Simulation summary

crystal; space group; expt.; theory; result
Ga4La4SeS; C2/m, No. 12; -; SevenNet-l3i5 (machine-learned potential); "Hill shear modulus 28.41 GPa; Young's modulus E in the Hill approximation 73.31 GPa; VRH Poisson's ratio 0.290; isotropic aggregate V_P 3.978 km s⁻¹; polycrystalline transverse sound velocity 2.163 km s⁻¹; Debye temperature (elastic) 242.9 K"
In4P3As; P3m1, No. 156; -; GFN1-xTB (tight binding); "Hill shear modulus 22.14 GPa; Young's modulus E in the Hill approximation 59.53 GPa; elastic stiffness coefficient c11 94.88 GPa; elastic stiffness coefficient c12 49.90 GPa; elastic stiffness coefficient c13 41.72 GPa; elastic stiffness coefficient c33 118.1 GPa"
Sc4BiSb3; Cmmm; -; MACE-MPA-0 (machine-learned potential); "Hill shear modulus 38.52 GPa; Young's modulus E in the Hill approximation 96.37 GPa; VRH Poisson's ratio 0.251; isotropic aggregate V_P 4.385 km s⁻¹; polycrystalline transverse sound velocity 2.529 km s⁻¹; Debye temperature (elastic) 282.2 K"
gallium phosphide GaP; Cmc21, No. 36; GaP (F-43m): shear modulus = 55.3 GPa (isotropic average of measured elastic constants), Young's modulus = 139 GPa (polycrystal, 298 K), Poisson's ratio = 0.31 (single crystal), longitudinal speed of sound = 6.3 km/s, transverse speed of sound = 3.75 km/s; GGA-PBEsol; "Hill shear modulus 52.67 GPa; Young's modulus E in the Hill approximation 130.9 GPa; largest normal-mode wavenumber at the simulation cell's Brillouin-zone center 366.3 cm-1; VRH Poisson's ratio 0.243; isotropic aggregate V_P 6.100 km s⁻¹; polycrystalline transverse sound velocity 3.555 km s⁻¹"
Ba3SeTe2; Immm, No. 71; -; PET-MAD-S 1.6 (machine-learned potential); "Hill shear modulus 19.99 GPa; Young's modulus E in the Hill approximation 49.78 GPa; VRH Poisson's ratio 0.245; isotropic aggregate V_P 3.435 km s⁻¹; polycrystalline transverse sound velocity 1.996 km s⁻¹; Debye temperature (elastic) 191.0 K"
Ru; Fm-3m; "Ru (P63/mmc): Young's modulus = 411.88 GPa; Ru (hcp, P63/mmc): shear modulus = 173 GPa (298 K, annealed)"; PET-OMAD-S (machine-learned potential); "Hill shear modulus 204.7 GPa; Young's modulus E in the Hill approximation 508.0 GPa; elastic stiffness coefficient c11 545.4 GPa; elastic stiffness coefficient c12 217.6 GPa; elastic stiffness coefficient c44 237.5 GPa; largest normal-mode wavenumber at the simulation cell's Brillouin-zone center 156.2 cm-1"
Hg4MgS3Te2; I-4m2, No. 119; -; PET-OMat-S (machine-learned potential); "Hill shear modulus 13.85 GPa; Young's modulus E in the Hill approximation 37.47 GPa; elastic stiffness coefficient c11 68.93 GPa; elastic stiffness coefficient c12 22.67 GPa; elastic stiffness coefficient c13 36.71 GPa; elastic stiffness coefficient c33 50.48 GPa"
Sr2PdAl; R3m; -; PET-OMat-S (machine-learned potential); "Hill shear modulus 9.56 GPa; Young's modulus E in the Hill approximation 26.41 GPa; elastic stiffness coefficient c11 48.54 GPa; elastic stiffness coefficient c12 30.58 GPa; elastic stiffness coefficient c13 28.30 GPa; elastic stiffness coefficient c33 62.34 GPa"
intermetallic Ti3MoNi2; P4/mmm, No. 123; -; PET-OMat-S (machine-learned potential); "Hill shear modulus 45.04 GPa; Young's modulus E in the Hill approximation 123.2 GPa; elastic stiffness coefficient c11 223.6 GPa; elastic stiffness coefficient c12 155.3 GPa; elastic stiffness coefficient c13 99.15 GPa; elastic stiffness coefficient c33 241.2 GPa"
gallium tantalum niobium oxide Ga2TaNbO8; Cm, No. 8; -; SevenNet-0+D3(BJ) (machine-learned potential); "Hill shear modulus 57.28 GPa; Young's modulus E in the Hill approximation 154.5 GPa; largest normal-mode wavenumber at the simulation cell's Brillouin-zone center 902.9 cm-1; mixing enthalpy with respect to C2/m GaNbO4 and C2/m GaTaO4 0.156 meV atom⁻¹; VRH Poisson's ratio 0.349; isotropic aggregate V_P 6.477 km s⁻¹"
lithium silver bromide Li3AgBr4; I-42m, No. 121; -; GGA-PBEsol; "Hill shear modulus 5.56 GPa; Young's modulus E in the Hill approximation 15.43 GPa; elastic stiffness coefficient c11 27.13 GPa; elastic stiffness coefficient c12 20.96 GPa; elastic stiffness coefficient c13 20.67 GPa"
Sc3Bi2Se; Immm; -; MACE-MPA-0 (machine-learned potential); "Hill shear modulus 38.16 GPa; Young's modulus E in the Hill approximation 94.94 GPa; VRH Poisson's ratio 0.244; isotropic aggregate V_P 4.015 km s⁻¹; polycrystalline transverse sound velocity 2.336 km s⁻¹; Debye temperature (elastic) 263.9 K"
Sc2SnSi3O11; P1; -; SevenNet-l3i5+D3(BJ) (machine-learned potential); "Hill shear modulus 26.19 GPa; Young's modulus E in the Hill approximation 65.81 GPa; VRH Poisson's ratio 0.256"
Co4Al3Ge; P4/mmm; -; PET-OMat-S (machine-learned potential); "Hill shear modulus 71.35 GPa; Young's modulus E in the Hill approximation 187.5 GPa; elastic stiffness coefficient c11 221.6 GPa; elastic stiffness coefficient c12 145.7 GPa; elastic stiffness coefficient c13 138.2 GPa; elastic stiffness coefficient c33 225.4 GPa"
intermetallic CrSn4; Im-3m, No. 229; -; MACE-MPA-0 (machine-learned potential); "Hill shear modulus 29.75 GPa; Young's modulus E in the Hill approximation 74.01 GPa; elastic stiffness coefficient c11 89.41 GPa; elastic stiffness coefficient c12 27.58 GPa; elastic stiffness coefficient c44 28.99 GPa; VRH Poisson's ratio 0.244"
KHCl2; R-3m; -; PET-MAD-S 1.6 (machine-learned potential); "Hill shear modulus 1.84 GPa; Young's modulus E in the Hill approximation 5.28 GPa; elastic stiffness coefficient c11 16.45 GPa; elastic stiffness coefficient c12 9.23 GPa; elastic stiffness coefficient c13 11.67 GPa; elastic stiffness coefficient c33 27.51 GPa"